Computed values

ordered MoAs₀.₅P₀.₅ (P6̄m2, hexagonal) by PET-MAD-S 1.6 (machine-learned potential) => formation energy -0.48 eV/atom
PbMgSe₂ (R3̄m, rhombohedral) by PBEsol => formation energy -0.87 eV/atom
KSnAs (P6₃mc, hexagonal) by rev-vdW-DF2 => formation energy -0.42 eV/atom
TaWN (P3m1, trigonal) by PBEsol => formation energy -0.46 eV/atom
ordered Hf₀.₅Zr₀.₅N (R3m, rhombohedral) by PET-OMat-S (machine-learned potential) => formation energy -1.50 eV/atom
NiCl (Fm3̄m, cubic) by PBE => formation energy 0.07 eV/atom
SnPb2S2Se (I4/mmm) by LDA (remark: doubtful: it includes the strain energy of another functional's geometry) => formation energy -0.54 eV/atom
TiMoCu₂ (P4mm, tetragonal) by MACE-MPA-0 (machine-learned potential) => formation energy 0.03 eV/atom
CuAg2Sn (Fm-3m) by LDA => formation energy 0.10 eV/atom
TiNbAl₂ (I4/mmm, tetragonal) by PET-OMat-S (machine-learned potential) => formation energy -0.39 eV/atom
B2 PdCu by PET-OMAD-S (machine-learned potential) => formation energy -0.11 eV/atom; vs expt.: formation enthalpy -25.3 kJ/mol
InGaBAs3 (Imm2) by LDA => formation energy 0.04 eV/atom
MoNiAl₂ (Fm3̄m, cubic) by r2SCAN => formation energy -0.23 eV/atom
A15 Mo₃Ge (Pm3̄n, cubic) by BLYP => formation energy -0.02 eV/atom; vs expt.: formation enthalpy -21 kJ/mol
ordered Ta₀.₅Nb₀.₅N (P6̄m2, hexagonal) by r2SCAN => formation energy -1.34 eV/atom
TiNb2CN2 (I4/mmm) by LDA (remark: doubtful: it includes the strain energy of another functional's geometry) => formation energy -1.51 eV/atom
AlCu (P6̄m2, hexagonal) by PET-MAD-S 1.6 (machine-learned potential) => formation energy -0.13 eV/atom; vs expt.: AlCu (C2/m): formation enthalpy -9.5 kcal/mol (298 K)
Ti₂Mg (P6₃/mmc, hexagonal) by PBE (remark: doubtful: it includes the strain energy of another functional's geometry) => formation energy 0.29 eV/atom
wurtzite CdS by MS2 => formation energy -0.62 eV/atom; vs expt.: formation enthalpy -161.9 kJ/mol, or -0.839 eV/atom (greenockite, 298.15 K)
ZrWN (P4/nmm) by PET-MAD-S 1.6 (machine-learned potential) => formation energy -0.27 eV/atom
tetragonal PbTiO3 (P4mm) by SevenNet-0 (machine-learned potential) (remark: doubtful: it relaxed to a cell whose proportions differ from the given one's by over 8%) => formation energy -2.36 eV/atom; vs expt.: formation enthalpy -286.5 kcal/mol (distorted CaTiO3 type, 298 K)
NbRuCo₂ (P4/mmm, tetragonal) by PBEsol => formation energy -0.17 eV/atom
AuIn2Sn (P-6m2) by PBEsol => formation energy -0.05 eV/atom
HfTiGe₂Si₂ (F222, orthorhombic) by PBE => formation energy -0.44 eV/atom